Computed values

SG4 run on HfZrCN [#156] (remark: doubtful: it includes the strain energy of another functional's geometry) finished: E_form = -1.46 eV atom⁻¹
DFT-r2SCAN run on rock-salt strontium monosulfide finished: V/N = 27.6 Å³ per atom; vs expt.: volume 27.14 Å³/atom (diffraction)
DFT-HSE06 run on RbMg4Sb3 [R-3m], Bi substituting for Mg (4-fold site), 1 in 16 finished: substitution energy = 2.27 eV
DFT-HSE06 run on Au3InBi2 [#12], Zn substitutional on In (Zn(In)), sublattice concentration 1/6 finished: substitution energy = 0.44 eV
DFT-PBEsol run on Sr2CuF6 [#64], Al substitutional on Cu (Al(Cu)), sublattice concentration 1/4 finished: average bond length at the dopant site (4 nearest neighbors) = 1.811 angstrom, volumetric strain based on volume per atom = -1.218 %
DFT (LDA) run on GeSeTe [Pmm2] finished: lowest zone-center optical phonon frequency (negative if imaginary) = 24.31 cm^-1
DFT-PBEsol run on Ti4VO8 [C2/m], neutral Ti vacancy (site 1 of 3), 26-atom cell (remark: doubtful) finished: cell spin magnetic moment = 3.267 μB
DFT-PBEsol run on Ti3SiC [#62] finished: Debye temperature from elastic constants = 705.9 K
DFT-PBEsol run on SrMoF6 [#225] finished: lowest zone-center optical phonon frequency (negative if imaginary) = 25.15 cm^-1
TASK run on Y2Pt2GaSn2 [#1] finished: N(E) within ~0.4 eV of E_F = 0.334 states/eV per atom
TASK run on PbAl2TiO6 [#15], neutral H in an interstitial position (H(i)), 40-atom host supercell finished: cell spin magnetic moment = 1 μB, largest atomic spin magnetic moment = 0.296 μB
PET-OMAD-S (machine-learned potential) run on ZrWMo2S8 [#187], neutral S vacancy (V(S)) (site 2 of 4), 36 atoms per supercell, pure elements as reference (remark: doubtful: it includes the strain energy of another functional's geometry) finished: formation enthalpy = 3.62 eV
SOGGA run on VWMoMn [F-43m], neutral Mo vacancy, 32-atom cell, from the pure elements (remark: doubtful: the cells may be in different spin or electronic states, so their differences needn't come from the stated change) finished: formation enthalpy = 2.32 eV
DFT-HSE06 run on Ga3Al2P4Sb [Cm], (010) surface, 3.9 Å film finished: VBM depth below vacuum = 5.99 eV
DFT-r2SCAN run on CoNi3Pt4 [P1] finished: N(E) within ~0.4 eV of E_F = 0.919 states/eV per atom, spin polarization near the Fermi level = -61.25 %, largest atomic spin magnetic moment = 2.162 μB, alloy formation enthalpy from the C2/m parent compounds NiPt and CoPt = -4.741 meV atom⁻¹
optPBE-vdW run on Ga2AlBAs4(010) surface [#8], slab thickness = 5.7 Å (remark: doubtful: it includes the strain energy of another functional's geometry) finished: specific surface energy = 0.73 J m⁻²
DFT-r2SCAN run on CaTi2O4 [Cmcm], Li substituting for Ti, 1 in 12 finished: N(E) within ~0.4 eV of E_F = 0.337 states/eV per atom
optB88-vdW run on ordered Sc0.6Ga0.4N, (001) thin film, ~8 Å thick ({110} of the parent cubic lattice), outermost N replaced by As finished: calculated band-gap energy = 0.00 eV
DFT-r2SCAN run on Zr4CN [I41md], (110) surface, 5.4 Å film finished: average distance from each atom to its closest neighbor = 2.218 angstrom, slab thickness between the outermost nuclei = 4.203 angstrom, shortest interatomic distance = 2.135 angstrom
r2SCAN+SOC run on TiNi2ZnAl4 [#139], Sc substitutional on Ti (Sc(Ti)), sublattice concentration 1/4 finished: N(E) within ~0.4 eV of E_F = 0.418 states/eV per atom
DFT (LDA) run on stage-2 LiC12, 2D form, 1-layer slab finished: N(E) within ~0.2 eV of E_F = 0.169 states/eV per atom
DFT-r2SCAN run on YC [C2/m], (010) surface, 3.5 Å film finished: average distance from each atom to its closest neighbor = 1.837 angstrom, slab thickness between the outermost nuclei = 2.651 angstrom, shortest interatomic distance = 1.401 angstrom
r2SCAN+rVV10 run on RuNi3Al4 [P4/mmm], (110) surface, 8.3 Å film finished: N(E) within ~0.2 eV of E_F = 0.453 states/eV per atom
DFT-PBEsol run on BaNiO2 [Cmcm], (100) surface, 8.4 Å film finished: specific surface energy = 1.21 J m⁻²
DFT-r2SCAN run on CaNi2Ga(11-20) surface [#194], slab thickness = 10.2 Å finished: average distance from each atom to its closest neighbor = 2.466 angstrom, slab thickness between the outermost nuclei = 8.215 angstrom, shortest interatomic distance = 2.338 angstrom
DFT-HSE06 run on TlGe3SbTe5 [#8], I substitutional on Te (I(Te)) (site 3 of 5), sublattice concentration 1/15 (remark: doubtful: it includes the strain energy of another functional's geometry) finished: substitution energy = 0.51 eV
MACE-MPA-0 (machine-learned potential) run on HfRuCoAl [#216] finished: polycrystalline longitudinal sound velocity = 5.513 km s⁻¹, transverse wave speed c_T in a polycrystalline solid = 3.022 km s⁻¹, Debye temperature from elastic constants = 410.7 K
r2SCAN+D3(BJ)-ATM run on FrNa2Cu3P2 [#166], neutral P on the Cu site (P(Cu)), 32 atoms per supercell, pure elements as reference finished: formation enthalpy = 1.50 eV
PBEsol+DMFT run on WVS2Se2 [#1] finished: largest screened d-shell local moment in the paramagnetic phase = 0.382 μB, maximum short-time (τ = 0) d-shell moment = 1.840 μB
DFT-r2SCAN run on CaIn2SnTe4 [#10], neutral Te self-interstitial (Te(i)), 32-atom host supercell finished: maximum change in position of a host atom = 2.095 angstrom
DFT-PBEsol run on Cd3S2Te(11-20) surface [#156], slab thickness = 4.3 Å finished: E_vac − E_CBM = 3.67 eV
mBEEF run on SrAlSiH, (11-20) thin film, ≈8-Å-thick layer finished: E_vac − E_CBM = 3.51 eV